First-principles data

At the vdW-DF level, Ir2Pt2GeSi3 [Pm] (+1% uniaxial strain along [100]) shows a calculated band gap Eg of 0.00 eV.

At the LDA level, AlGaIn6N8 [Pm, no. 6] (remark: doubtful: the gap is so narrow that the bands may be crossed or inverted) shows a calculated band gap Eg of 0.13 eV.

Experiment gives unstrained GaInO3 (β-Ga2O3 type, C2/m) a band gap of 3.3 eV (approximate). At the LDA (VWN) level, hexagonal GaInO3 [P63/mmc, no. 194] (lattice fixed to that of LuGaO3) shows a calculated band gap Eg of 1.35 eV.

At the PBE0@PBE level, SnHfSr2O6 [I4/m, no. 87] (under uniaxial strain of -3% in the [110] direction) shows a calculated band gap Eg of 6.48 eV.

In the lab, unstrained BiSBr (Pnma) shows an optical gap of 1.96 eV (optical absorption). According to HSE06@PBE, demicheleite-(Br) (BiSBr) (-4.5% biaxial strain parallel to (100)) has a calculated band gap Eg of 2.37 eV.

According to PW91, NbTa2CN2 [Cm, no. 8] has a calculated band gap Eg of 0.00 eV.

At the r²SCAN level, ZrHfSi2O8 [C2/m, no. 12] shows a calculated band gap Eg of 3.18 eV.

At the PBEsol0 level, ScLiO2 [P3m1, no. 156] (lattice fixed to that of LiAlO2) shows a calculated band gap Eg of 5.19 eV.

Measurements on Si0.5Ge0.5 (alloy, amorphous) find an optical gap of 1.45 eV (film, hydrogenated a-Si,Ge:H, about 50 at.% Ge, glow discharge, Tauc plot). At the HSE06@PBE level, ordered Si0.5Ge0.5 [P3m1, no. 156] (under uniaxial strain of -0.5% in the [1-100] direction) shows a calculated band gap Eg of 0.82 eV.

At the PBE level, Ti2YCsO6 [P4/mmm, no. 123] shows a calculated band gap Eg of 1.48 eV.

At the LDA level, CuWS4 [P-1] shows a calculated band gap Eg of 0.00 eV.

At the PBEsol level, NiCoMn2Ge2 [P-6m2, no. 187] ((0001) biaxial strain, ε∥ = -1.5%, ε⊥ = 0) shows a calculated band gap Eg of 0.00 eV.

At the LDA level, HgAsNI2 [Amm2] (at 3 GPa) shows a calculated band gap Eg of 0.99 eV.

At the PBEsol level, TiZrHfN3 [Imm2, no. 44] shows a calculated band gap Eg of 0.00 eV.

According to PBEsol, ordered Sn1.5Ge1.5N4 [Pm, no. 6] ((001) biaxial strain, ε∥ = -3%, ε⊥ = 0) has a calculated band gap Eg of 0.92 eV.

In experiments on unstrained AlF3 (R-3c), the band gap is 11.0 eV (approximate value). At the GW (G0W0 from PBEsol) level, alpha-AlF3 [R-3c] (+3% biaxial strain in the (0001) plane) shows a calculated band gap Eg of 12.25 eV.

At the mBJ level, ordered Cd0.75Zn0.25S [P3m1, no. 156] (-1.2% biaxial strain parallel to (0001)) shows a calculated band gap Eg of 2.83 eV.

According to PBE, CuLaPCl [R3m, no. 160] has a calculated band gap Eg of 1.90 eV.

In experiments on unstrained HfSe2 (P-3m1), the band gap is 1.1 eV. At the r2SCAN+rVV10 level, 1T-HfSe2 [P-3m1] (+3.6% shear strain between [11-20] and [0001]) shows a calculated band gap Eg of 0.49 eV.

When ZnS (F-43m) is measured, the band gap is 3.7 eV (zincblende, 300 K). According to HSE06, zinc-blende ZnS [F-43m, no. 216] has a calculated band gap Eg of 3.47 eV.

According to PBEsol, rhombohedral FeBiO3 [R3c, no. 161] has a calculated band gap Eg of 0.97 eV.

According to HSE06@PBE, Ge4OS3 [Pm, no. 6] (under uniaxial strain of -0.8% in the [010] direction) has a calculated band gap Eg of 1.44 eV.

According to PBEsol, Ru2SrPbO6 [Fm-3m, no. 225] (at a pressure of 6 GPa) has a calculated band gap Eg of 0.00 eV.

At the PBE level, NbW [Cmmm] (+1.5% uniaxial strain along [010], other dimensions held) shows a calculated band gap Eg of 0.00 eV.